Calculated properties

Cu2B3N3I2 (P321) by r2SCAN -> volume 18 A^3/atom
Ni3Ru2Al6 (No. 71) by r2SCAN -> volume 13 A^3/atom
Cu2V4O11 (No. 12) by HSE06 -> volume 18 A^3/atom
Y5Pd13 (No. 6) by r2SCAN -> volume 19 A^3/atom
TlZr2Se4 (No. 63) by r2SCAN+rVV10 -> volume 25 A^3/atom
Be4TeSe3 (No. 25) by r2SCAN+rVV10 -> volume 18 A^3/atom
Ni12Ga4C3 (No. 229) by r2SCAN -> volume 11 A^3/atom
NaPt8Si6 (No. 123) by r2SCAN -> volume 17 A^3/atom
AlSiCN (No. 31) by r2SCAN -> volume 10 A^3/atom
V4C3N (Pm-3m) by r2SCAN -> volume 9 A^3/atom
copper aluminium ditelluride (No. 115) by r2SCAN -> volume 27 A^3/atom
Sr2La2Bi3 (No. 199) by r2SCAN+rVV10 -> volume 35 A^3/atom
Mg4PoSe3 (No. 166) by r2SCAN -> volume 22 A^3/atom
RbNaAl2Se4 (No. 5) by r2SCAN+rVV10 -> volume 29 A^3/atom
LiHTeO4 (No. 7) by r2SCAN+D4 -> volume 11 A^3/atom
CdZn2Sn3N6 (Pna21) by r2SCAN+rVV10 -> volume 14 A^3/atom
AuReN2 (P42/mmc) by r2SCAN -> volume 16 A^3/atom
Cu2Au13 (No. 2) by r2SCAN -> volume 17 A^3/atom
Li2Mg5Ti3O5N3F2 (No. 99) by r2SCAN+rVV10 -> volume 9 A^3/atom
mercury(II) selenide (No. 6) by r2SCAN+rVV10 -> volume 32 A^3/atom; vs experiment: HgSe (F-43m): volume = 27.98 Å³/atom (diffraction)
Sr2MgCdAs2Se (No. 160) by r2SCANh -> volume 27 A^3/atom
Sc6Ir7Ga16 (No. 225) by r2SCAN -> volume 16 A^3/atom
LiSr8Cu3(AsO4)7(SO4) (No. 1) by r2SCAN+U -> volume 15 A^3/atom
GaSbO3 (No. 62) by HSE06+D3 -> volume 12 A^3/atom
Mo2Ga3 (No. 83) by r2SCAN -> volume 15 A^3/atom
sodium fluoride (No. 194) by r2SCAN+rVV10 -> volume 12 A^3/atom; vs experiment: NaF (Fm-3m): volume = 12.44 Å³/atom (303 K, diffraction)
Hf9Hg5C8 (No. 12) by r2SCAN -> volume 16 A^3/atom
InW3Re3S8 (R3) by r2SCAN+rVV10 -> volume 19 A^3/atom
BiZn6Al6Ir5O24 (No. 164) by r2SCAN -> volume 11 A^3/atom
K8Sr8PbSn7HCl38F (P1) by r2SCAN+rVV10 -> volume 26 A^3/atom
CsTb7Ni4Cu12Si14Bi2 (No. 123) by r2SCAN -> volume 17 A^3/atom
yttrium thiophosphate (No. 142) by r2SCAN+rVV10 -> volume 22 A^3/atom; vs experiment: volume = 22.47 Å³/atom (diffraction)